First-principles data

ordered Ge0.5Si0.5O2(100) (Cmmm, orthorhombic), film 15.3 angstroms in thickness by PBEsol+D3(BJ) -> calculated band gap 2.29 eV
beta-Li5AlO4 by WC -> calculated band gap 5.01 eV
Sb3GaSeS3Te2 (Cm) by vdW-DF-C09 -> calculated band gap 0.21 eV
Ga6Te3SeS2, sheet by hybrid DFT (HSE06) -> calculated band gap 1.88 eV
Hf2TaNbSe8, 2D slab by DFT (PBEsol) -> calculated band gap 0.00 eV
orthorhombic MgSiN2 (Pna21), (100) surface, 10.6 Å film by PBE+D3 -> calculated band gap 2.24 eV; vs experiment: bulk MgSiN2 (wurtzite-type superstructure, orthorhombic, Pna21): band gap 5.6 eV (powder, X-ray absorption and emission spectroscopy)
Cs2Pb2BrCl5 (I4/mmm) by HSE06@PBE -> calculated band gap 2.48 eV
NiAl5(100) (Cmmm, orthorhombic), film 7.8 angstroms in thickness by revPBE -> calculated band gap 0.00 eV
Ga2TaNbO8 (I-42d) by DFT (r2SCAN) -> calculated band gap 2.55 eV
wurtzite GaN (P63mc), (10-10) surface, 8.4 Å film by HSE06@PBE -> calculated band gap 2.65 eV; vs experiment: bulk GaN (wurtzite, P63mc): band gap 3.51 eV (2 K)
YTaO4 (P21, monoclinic) by hybrid DFT (HSE06) -> calculated band gap 4.63 eV; vs experiment: YTaO4 (P2/c): optical gap 5.1 eV (at an unstated temperature, from absorption and luminescence, on a powder)
ordered InSe0.5S0.5 (P3m1, trigonal), 2D slab, 2 layers thick by HSE06@PBE -> calculated band gap 1.86 eV
GaAlAsSb (P3m1), (11-20) surface, 6.3 Å film by hybrid DFT (HSE06) -> calculated band gap 1.08 eV
PdTeSe(11-20) (P3m1, trigonal), film 9.8 angstroms in thickness by BLYP -> calculated band gap 0.00 eV
LaYO3(11-20) (P3m1, trigonal), film 7.6 angstroms in thickness by HSE06@PBE -> calculated band gap 4.28 eV
KInS2(110) (I-42d, tetragonal), film 10.1 angstroms in thickness by HSE06@PBE -> calculated band gap 3.22 eV